Calculated properties

When ClSe$_{2}$SnY in No. 62 (without spin polarization) is calculated with PBE, the V/N is 32 Å^3/atom.

When Br$_{3}$RhTe$_{6}$ in No. 167 is calculated with r2SCAN+rVV10, the V/N is 31 Å^3/atom.

We ran r2SCAN+U on MnAl2O(BO3)2 in R-3 and found that its V/N is 12 Å^3/atom.

When C$_{4}$H$_{2}$S$_{4}$ in No. 1 is calculated with rev-vdW-DF2, the V/N is 15 Å^3/atom.

Measurements on RbFeCl4 (Pnma) find a volume of 31.08 Å³/atom (293 K, diffraction). We ran r2SCAN+U on RbFeCl4 in I41/a and found that its V/N is 31 Å^3/atom.

We ran PBE on Cu5Sn2Te7 in C2 and found that its V/N is 29 Å^3/atom.

As measured, NaNbO3 (Pbcm) has a volume of 11.88 Å³/atom (diffraction). When tetragonal NaNbO3 in P4/mbm is calculated with r²SCAN, the V/N is 12 Å^3/atom.

When the lanthanum bismuth arsenide La$_{2}$BiAs in No. 166 is calculated with r²SCAN, the V/N is 33 Å^3/atom.

When Ba2 O6 Ru1 Sc1 in P4/mmm, No. 123 is calculated with r²SCAN, the V/N is 14 Å^3/atom.

We ran r2SCAN+rVV10 on the calcium beryllium zinc arsenide CaBeZnAs$_{2}$ in No. 156 and found that its V/N is 19 Å^3/atom.

We ran r²SCAN on AuBa$_{2}$O$_{8}$P$_{2}$ in No. 12 and found that its V/N is 17 Å^3/atom.

When CrO$_{5}$PTi in No. 15 is calculated with r²SCAN, the V/N is 11 Å^3/atom.

In the lab, DyMnO3 (Pnma) shows a volume of 11.38 Å³/atom (diffraction). We ran r2SCAN+U on the dysprosium manganese oxide DyMnO$_{3}$ in No. 62 and found that its V/N is 11 Å^3/atom.

When As$_{3}$La$_{3}$Sb$_{2}$Ta in No. 193 is calculated with r²SCAN, the V/N is 26 Å^3/atom.

Experimentally, Fe2V4O13 (P21/c) has a volume of 14.66 Å³/atom (diffraction). We ran r²SCAN on the iron vanadium oxide Fe$_{2}$V$_{4}$O$_{13}$ in No. 83 and found that its V/N is 21 Å^3/atom.

When C$_{2}$ClSc$_{3}$ in No. 164 is calculated with r2SCAN+rVV10, the V/N is 15 Å^3/atom.

We ran r2SCAN+D4 on Br$_{4}$H$_{4}$N$_{2}$Se$_{6}$ in No. 2 and found that its V/N is 22 Å^3/atom.

When the strontium cadmium iodide Sr$_{2}$Cd$_{3}$I$_{10}$ in No. 164 is calculated with HSE06+D3, the V/N is 37 Å^3/atom.

We ran HSEsol on the cesium lead oxide Cs$_{2}$PbO$_{3}$ in No. 63 and found that its V/N is 22 Å^3/atom.

When Ag$_{2}$GeK$_{2}$Se$_{4}$ in No. 70 is calculated with r2SCAN+rVV10, the V/N is 27 Å^3/atom.

We ran r2SCAN+U on Sr2MnUO6 in R-3 and found that its V/N is 14 Å^3/atom.

When B$_{3}$KO$_{5}$ in No. 19 is calculated with r2SCAN+rVV10, the V/N is 11 Å^3/atom.

We ran r²SCAN on Re$_{6}$Co$_{6}$Be intermetallic in No. 166 and found that its V/N is 12 Å^3/atom.

We ran r2SCAN+rVV10 on the palladium tin telluride PdSnTe in No. 29 and found that its V/N is 23 Å^3/atom.

We ran PBE on Cs2Cd3Se4 in Ibam and found that its V/N is 34 Å^3/atom.

When the lithium manganese arsenide Li$_{3}$Mn$_{2}$As$_{2}$ in No. 99 is calculated with r²SCAN, the V/N is 16 Å^3/atom.

When the scandium manganese boride ScMnB$_{4}$ in No. 65 is calculated with r²SCAN, the V/N is 9 Å^3/atom.

When Lu2Se3 in Pnma is calculated with r2SCAN+rVV10, the V/N is 24 Å^3/atom.

When the cesium iron fluoride CsFeF$_{4}$ in No. 88 is calculated with r2SCAN+U, the V/N is 20 Å^3/atom.

We ran r2SCAN+rVV10 on the cesium lithium chloride Cs$_{2}$LiCl$_{3}$ in No. 63 and found that its V/N is 31 Å^3/atom.

When Ag2LaLuS4 in P-1 is calculated with r²SCAN, the V/N is 24 Å^3/atom.

We ran r²SCAN on Mn$_{2}$Ir$_{3}$ intermetallic in No. 139 and found that its V/N is 14 Å^3/atom.